First-principles data

- zircon-type lutetium(III) phosphate: r2SCAN volume 11 Å³ per atom [measured: volume = 11.40 Å³/atom (diffraction)]
- orthorhombic perovskite lanthanum indium oxide: PBEsol volume 14 Å³ per atom [measured: volume = 13.97 Å³/atom (295 K, diffraction)]